Computed values

MnFePd2 (space group #123) (on the lattice of MnFeNi2) was studied in DFT (PBEsol), where its magnetization M equals 1.28 μB/atom.
Within DFT (PBEsol), GaB2N2P (space group P3m1) is found to have an average volume per atom of 9.7 Å³/atom.
L10 FeNi was studied in rSCAN, where its magnetization M equals 1.75 μB/atom. In the lab, Fe0.5Ni0.5 (alloy, Fm-3m) shows a saturation moment per atom of 1.65 μB (magnetisation).
Within r2SCAN meta-GGA, W2AlN (space group P63/mmc) (-3% biaxial strain in the (11-20) plane) is found to have a DOS near E_F (about ±0.2 eV) of 0.460 states/eV per atom.
Within HSE06 hybrid DFT, BaSrRu2O6 (space group #44) is found to have a magnetization M of 0.40 μB/atom.
Cu2InGaO4 (space group #164) was studied in RPBE, where its lowest zone-center optical phonon frequency (negative if imaginary) equals 33.60 cm⁻¹.
Within PBE+D3(BJ), ScSbSe2Te (space group #160) is found to have a C13 of 19.15 GPa, a C33 of 52.73 GPa, a C44 of 19.94 GPa and a Hill-averaged Poisson ratio of 0.252.
SnSi3 (space group #156) was studied in PET-OMat-S (machine-learned potential), where its Hill-averaged shear modulus G_H equals 41.11 GPa, its E_Hill equals 102.7 GPa, its C11 equals 123.1 GPa, its C12 equals 44.43 GPa, its C13 equals 32.57 GPa and its C33 equals 148.8 GPa.
Within r2SCAN meta-GGA, HZO (space group #59) is found to have an average volume per atom of 11.1 Å³/atom.
Al2AsSb (space group #160) (+0.8% biaxial strain in the (10-10) plane) was studied in DFT (PBE), where its average volume per atom equals 27.1 Å³/atom.
Within r2SCAN meta-GGA, IrCu3Al8 (space group #21) is found to have a longest Ir bond length in the first coordination shell of 2.568 Å.
Within SevenNet-l3i5 (machine-learned potential), lanthanum lutetium oxide (space group #156) is found to have a lowest zone-center optical phonon frequency (negative if imaginary) of 89.50 cm⁻¹.
NbVGa6 (space group #12) was studied in r2SCAN meta-GGA, where its theoretical band-gap energy equals 0.00 eV.
Mn3RhN (space group #221) (at 12 GPa) was studied in DFT (PBE), where its lowest zone-center optical phonon frequency (negative if imaginary) equals -106.5 cm⁻¹.
Within GW (G₀W₀@PBE), rock-salt potassium iodide (at 8 GPa) is found to have a theoretical band-gap energy of 6.21 eV. Experimentally, KI (rocksalt, Fm-3m) at ambient pressure has a band gap of 6.0 eV.
Co (space group Fm-3m) was studied in DFT (PBE), where its elastic Debye temperature θ_D equals 503.8 K. Measurements on Co (Fm-3m) find a Debye temperature of 410 K (cubic).